Q: What does r²SCAN give for Pd₂RbCs₃Te₃Se (space group No. 1)?
A: The long-wavelength refractive index (mean over directions) is 2.521.

Task: estimate the r²SCAN result for AlInLi₂S₂Se₂ (space group No. 5).
Answer: volume 22.9 Å³/atom

Task: estimate the WC result for antifluorite Rb2O (space group Fm-3m).
Answer: volume 25.0 Å³/atom
Experiment gives it a volume of 25.52 Å³/atom (diffraction).

Task: estimate the r²SCAN result for SnPbIn₂Rb₂ (space group No. 99).
Answer: lowest optical phonon at the zone centre (negative if imaginary) 25.95 cm⁻¹

Task: estimate the SevenNet-0 (machine-learned potential) result for Ti2PdB2 (space group Cmmm) (remark: doubtful: it relaxed to a cell whose proportions differ from the given one's by over 8%).
Answer: bulk modulus 166 GPa

Q: What does HSE give for SnInSb₂ (space group No. 65) (on the lattice of AuSnSb2)?
A: The lowest optical phonon at the zone centre (negative if imaginary) is -29.04 cm⁻¹.

Q: What does HSE give for AuAgPt₂ (space group No. 10) (+2% biaxial strain in the (001) plane, other dimensions held)?
A: The lowest optical phonon at the zone centre (negative if imaginary) is 63.88 cm⁻¹.

Task: estimate the rVV10 result for YOI (space group No. 59).
Answer: energy of formation -2.95 eV/atom

Q: What does DFT-LDA give for AlPd₂Nb (space group No. 123)?
A: The density of states within about 0.2 eV of the Fermi level is 0.579 states/eV per atom and the mean Fermi velocity is 4.823 10⁵ m/s.

Task: estimate the DFT-LDA result for TiAs2S6 (space group R3) (+1.5% biaxial strain in the (0001) plane, other dimensions held).
Answer: calculated smallest direct gap 1.378 eV

Q: What does PET-MAD-S 1.6 (machine-learned potential) give for 2H-SiC (space group No. 186) (-0.5% uniaxial strain along [11-20])?
A: The mean lattice thermal conductivity at 300 K is 458.7 W/(m K), the lattice thermal conductivity across the c axis at 300 K is 481.5 W/(m K), the lattice thermal conductivity along the c axis at 300 K is 413.2 W/(m K) and the mean lattice thermal conductivity at 300 K with a single isotope of each element is 505.8 W/(m K).
Experimentally, unstrained SiC (4H, P63mc) has a thermal conductivity of 345 W/(m K) (single crystal, along c, 300 K, semi-insulating). Experimentally, unstrained SiC (6H, P63mc) has a thermal conductivity of 4.9 W/(cm K) (300 K) and a thermal conductivity of 4.9 W/(cm K), or 490 W/(m K) (in the basal plane, 298 K).

Q: What does HSE give for Pd₂V₃ (space group No. 139)?
A: The volume is 13.8 Å³/atom.